First-principles data

Task: estimate the r2SCAN+rVV10 result for V<sub>3</sub>PdSb<sub>3</sub> [Ama2].
Answer: maximum local moment m<sub>max</sub> 2.27 Bohr magnetons, magnetic polarization J 0.00 T, absolute DOS spin polarization at E<sub>F</sub> 0.00 % and E(lowest non-FM order) − E(FM) -179 meV per magnetic atom

Q: What does r2SCAN+rVV10 give for Tl4SnS3 [P21/c]?
A: The G is 11 GPa and the Young's modulus is 28 GPa.

Task: estimate the r2SCAN result for Zn3O [P-6m2].
Answer: total magnetic moment per atom 0.00 μB per atom

Q: What does r2SCAN give for SrInSbO<sub>5</sub> [Fddd] (nonmagnetic calculation)?
A: The volumetric mass density is 6.24 g/cm3 and the cohesive energy E<sub>c</sub> is 4.78 eV atom⁻¹.

Q: What does PBEsol+DMFT at 600 K with a fixed double counting, paramagnetic give for VCo<sub>3</sub>Pd<sub>2</sub> [P-62m] (double counting: fixed, bands: pbesol, kelvin: 600)?
A: The E<sub>g</sub> (DMFT, paramagnetic) is 0.0 eV, the DMFT mass enhancement is 2.19, the DMFT Sommerfeld coefficient per mole of formula units is 47.2 mJ/(mol K²), the largest screened local moment along one axis from paramagnetic DMFT is 0.77 Bohr magnetons and the maximum DMFT instantaneous local moment √⟨m_z²⟩ is 1.97 Bohr magnetons.

Task: estimate the r2SCAN result for Cs<sub>2</sub>CaTe<sub>2</sub> [Ibam].
Answer: B<sub>0</sub> 14 GPa

Q: What does r2SCAN+U give for VOF [P-1] (remark: the magnetic order is undecided)?
A: The total magnetic moment per atom is 0.00 μB per atom.

Q: What does r2SCAN give for BaPbZr2O6 [R3]?
A: The volumetric mass density is 7.01 g/cm3, the energy relative to the most stable decomposition products is 23 meV atom⁻¹ and the cohesive energy E<sub>c</sub> is 6.48 eV atom⁻¹.

Q: What does r2SCAN+DMFT at 600 K with a fixed double counting, paramagnetic give for Li6Ba3Fe3Al3As8P [Pmmn] (double counting: fixed, bands: r2scan, kelvin: 600)?
A: The E<sub>g</sub> (DMFT, paramagnetic) is 0.0 eV, the largest screened local moment along one axis from paramagnetic DMFT is 0.96 Bohr magnetons and the maximum DMFT instantaneous local moment √⟨m_z²⟩ is 2.09 Bohr magnetons.

Q: What does r2SCAN give for CaCo<sub>3</sub>C [Pm-3m]?
A: The G is 66 GPa and the Young's modulus is 169 GPa.

Task: estimate the r2SCAN result for Ni2Pd9AlTe2 [P4/mmm] (remark: the magnetic order is undecided).
Answer: maximum local moment m<sub>max</sub> 1.29 Bohr magnetons, magnetic polarization J 0.12 T and absolute DOS spin polarization at E<sub>F</sub> 2 %

Task: estimate the r2SCAN result for Co2GeAs [P-6m2] (remark: the magnetic order is undecided).
Answer: E(lowest non-FM order) − E(FM) -1.1 meV per magnetic atom

Task: estimate the r2SCAN result for the V<sub>4</sub>Rh (111) surface [C2/m].
Answer: workfunction 4.82 eV

Task: estimate the r2SCAN+rVV10 result for the ScHfMnCo<sub>3</sub> (10-11) surface [R3m].
Answer: surface energy per unit area 2.52 J/m²

Task: estimate the r2SCAN+U result for MnFe<sub>2</sub>O<sub>4</sub> [Pm].
Answer: calculated bandgap energy 0.73 eV
Experiment gives MnFe2O4 (Fd-3m) an optical gap of 1.5 eV (nanostructure, 6 nm, diffuse reflectance).

Task: estimate the r2SCAN+D4 result for Sb<sub>4</sub>As<sub>2</sub>Te<sub>3</sub> [P-3m1].
Answer: calculated bandgap energy 0.00 eV

Task: estimate the PBEsol result for Ti<sub>2</sub>Co<sub>3</sub>CuGa<sub>2</sub> [P4<sub>2</sub>/mcm].
Answer: V/N 12.2 Å^3/atom

Q: What does r2SCAN give for Ca<sub>9</sub>La<sub>2</sub>O<sub>9</sub> [I4/mmm]?
A: The E<sub>form</sub> is -2.84 eV atom⁻¹.

Task: estimate the r2SCAN result for MgGeO<sub>3</sub> [Cc].
Answer: G 45 GPa and Young's modulus 113 GPa

Task: estimate the r2SCAN+rVV10 result for ZrNb<sub>2</sub>O<sub>7</sub> [P2<sub>1</sub>/c].
Answer: E<sub>form</sub> -3.17 eV atom⁻¹

Q: What does r2SCAN+rVV10 give for Ta<sub>3</sub>Te<sub>5</sub> [C2/m]?
A: The maximum local moment m<sub>max</sub> is 0.22 Bohr magnetons, the magnetic polarization J is 0.00 T, the absolute DOS spin polarization at E<sub>F</sub> is 0.00 % and the E(lowest non-FM order) − E(FM) is -4 meV per magnetic atom.

Q: What does HSE06+D3 give for P4S10 [R3]?
A: The IR intensity of the strongest mode (HSE06) is 460 km/mol per formula unit, the ΣI_IR/V (all modes, HSE06) is 7.28 km/mol per Å³, the relative contribution of the most intense peak to the total infrared intensity at the HSE06 level is 32 % and the HSE06 maximum zone-center phonon frequency without the non-analytical term correction is 735 1/cm.

Task: estimate the r2SCAN result for the (101) surface of MnCoGa2 [P4/mmm].
Answer: workfunction 4.26 eV

Q: What does r2SCAN give for Cr<sub>2</sub>Cu<sub>5</sub>Ga<sub>3</sub> [P2<sub>1</sub>/m]?
A: The volumetric mass density is 8.04 g/cm3, the energy relative to the most stable decomposition products is 33 meV atom⁻¹, the cohesive energy E<sub>c</sub> is 3.57 eV atom⁻¹ and the electronic DOS g(E<sub>F</sub>) is 0.28 per eV per atom.